| crystal | space group | case | experimental value | theory | remark | result |
|---|---|---|---|---|---|---|
| MgSe | - | (11-20) thin film, around 8 angstroms thick, outermost selenium swapped out for sulfur | - | DFT-r2SCAN | - | ionization potential (IP) 6.61 eV |
| TiTaSi2 | No. 166 | - | - | WC | - | density of states N(E) averaged over approximately E_F ± 0.4 eV 0.563 states/eV per atom |
| rhombohedral Sb2Se3 | - | ultrathin sheet, number of layers: 1 | - | PET-MAD-S 1.6+D3(BJ) (machine-learned potential) | - | formation energy -0.22 eV per atom |
| GeS | - | ultrathin sheet | - | DFT-PBE | - | ionization potential (IP) 5.05 eV |
| NaSb | No. 14 | (001) slab, 11.2 Å slab | - | DFT-PBEsol | - | EA 2.46 eV |
| Y2Pd2Pb | No. 127 | (100) slab, 3.9 Å slab | - | vdW-DF-cx | doubtful | density of states N(E) averaged over approximately E_F ± 0.2 eV 0.681 states/eV per atom |
| Bi2Sb2SeTe5 | No. 12 | ultrathin sheet, number of layers: 1 | - | r²SCAN+rVV10 | doubtful: it includes the strain energy of another functional's geometry | formation energy -0.17 eV per atom |
| orthorhombic Ni3Sb | - | (100) slab, 4.3 Å slab | - | DFT-PBE | - | nearest-neighbor distance averaged over all atoms 2.530 Å; slab thickness d between the centres of the outermost atoms 2.526 Å; minimum nearest-neighbour distance 2.493 Å |
| ZrSnTe4 | P2/m | sheet, 2 layers | - | rev-vdW-DF2 | - | cleaving energy 0.36 J/m^2 |
| BN | No. 42 | ultrathin sheet, number of layers: 1 | - | rev-vdW-DF2 | - | cleaving energy 0.34 J/m^2 |
| PtTe2 | No. 12 | - | PtTe2 (P-3m1): plasma energy = 3.43 eV (in the basal plane, 10 K, Drude-Lorentz fit to infrared conductivity) | PBE+D3(BJ) | - | density of states N(E) averaged over approximately E_F ± 0.4 eV 0.385 states/eV per atom; Drude plasma energy ħω_p averaged over directions 4.930 eV; bulk resistivity × MFP, directional mean 15.66 10⁻¹⁶ Ω m² |
| pyrite-type PdSe2 | - | tellurium replacing selenium, 1 of 16 replaced | - | DFT (LDA) | doubtful: it includes the strain energy of another functional's geometry | energy of substitution 0.07 eV |
| NbW7C8 | Fm-3m | - | - | PET-OMat-S (machine-learned potential) | - | Hill shear modulus 181.3 GPa; aggregate Young's modulus Y (VRH) 468.9 GPa; C11 728.3 GPa; C12 203.0 GPa; C44 140.9 GPa; highest zone-center phonon frequency of the computed cell 714.6 cm⁻¹ |
| Sc2TaNbN4 | No. 187 | (11-20) slab, 7.7 Å slab | - | PET-MAD-S 1.6 (machine-learned potential) | - | surface formation energy 3.11 J/m^2 |
| CuZnO2 | No. 156 | neutral oxygen monovacancy (next to 1 Cu and 3 Zn), 36-atom host supercell, chemical potentials taken from the elemental phases | - | DFT (LDA) | doubtful: it includes the strain energy of another functional's geometry | defect formation enthalpy ΔH_f 3.35 eV |
| VNi2 | - | (001) thin film, around 8 angstroms thick, outermost nickel swapped out for silver | - | DFT-PBEsol | - | nearest-neighbor distance averaged over all atoms 2.457 Å; vertical height h between the lowest and highest atoms 7.129 Å; distance from a substituted site to the nearest host atom in the film 2.773 Å |
| Y3AlN4 | No. 166 | - | - | DFT-r2SCAN | - | computed largest energy gap near the Fermi level 0.776 eV; computed energy gap between occupied and unoccupied states 0.776 eV |
| WRe2O9 | No. 123 | - | - | DFT-r2SCAN | - | formation energy -1.87 eV per atom |
| SrMgF4 | Cmc21 | (010) surface, 22.1 Å film | - | DFT-PBE | - | surface formation energy 0.36 J/m^2 |
| Ta2NbN3 | R32 | - | - | HSEsol | - | computed energy gap between occupied and unoccupied states 0.000 eV |
| MgZn2Se3 | No. 156 | (11-20) slab, 8.1 Å slab | - | DFT-r2SCAN | - | nearest-neighbor distance averaged over all atoms 2.423 Å; slab thickness d between the centres of the outermost atoms 6.668 Å; minimum nearest-neighbour distance 2.381 Å |
| TaNb3S8 | No. 65 | (100) slab, 12.7 Å slab | - | PET-MAD-S 1.6 (machine-learned potential) | - | surface formation energy 0.37 J/m^2 |
| BeZn2S2Te | No. 44 | (010) slab, 5.9 Å slab | - | PBE+D3(BJ) | - | ionization potential (IP) 4.86 eV |
| Cd5STe4 | No. 160 | (11-20) slab, 8.9 Å slab | - | DFT (LDA) | - | nearest-neighbor distance averaged over all atoms 2.657 Å; slab thickness d between the centres of the outermost atoms 7.415 Å; minimum nearest-neighbour distance 2.443 Å |